First-principles data

vdW-DF-cx run on In4HgS3 [P2/c] (remark: doubtful: it includes the strain energy of another functional's geometry) finished: energy of formation = -0.47 eV per atom
vdW-DF3-opt2 run on Rb3VTe4 [I-43m] finished: energy of formation = -0.71 eV per atom
DFT-LDA run on Hg2ZnS2Se [I4mm] finished: energy of formation = -0.25 eV per atom
DFT-LDA run on KTlCdSnSe4 [I222] (remark: doubtful: it includes the strain energy of another functional's geometry) finished: energy of formation = -0.59 eV per atom
SCAN run on Mn2Al2Si [P-3m1] (remark: doubtful: it includes the strain energy of another functional's geometry) finished: energy of formation = -0.25 eV per atom
r2SCAN meta-GGA run on CaMgAg3AuIn2 [R3m], R3m ordering, 17% unlike pairs (remark: doubtful: it includes the strain energy of another functional's geometry) finished: energy of formation = -0.31 eV per atom
DFT (PBEsol) run on Gd2Li2In [P4/mbm] finished: energy of formation = -0.15 eV per atom
MS-PBEl run on Ge3Si3C4 [R3m] (remark: doubtful: it includes the strain energy of another functional's geometry) finished: energy of formation = 0.63 eV per atom
r2SCAN+D4 run on CuInSbO4 [Imma] finished: energy of formation = -1.16 eV per atom
r2SCAN meta-GGA run on Mn2Ga2Si [P-3m1] (remark: doubtful) finished: energy of formation = -0.16 eV per atom
rVV10 run on C3H7NO2 [P-1] finished: energy of formation = -0.52 eV per atom [measured: formation enthalpy = -517.1 kJ/mol, or -0.4123 eV/atom]
DFT (PBEsol) run on Ta8N [P4_2/mnm] finished: energy of formation = -0.33 eV per atom
HSE06 hybrid DFT run on Zn4O3S [I-42m] finished: energy of formation = -1.33 eV per atom
MACE-MPA-0 (machine-learned potential) run on TiSn3S4Te4 [C2] finished: energy of formation = -0.44 eV per atom
HSE06 hybrid DFT run on ZnGa4As4S [R3m] finished: energy of formation = -0.55 eV per atom
r2SCAN meta-GGA run on Sr4MgSe5 [I4/mmm] finished: energy of formation = -2.12 eV per atom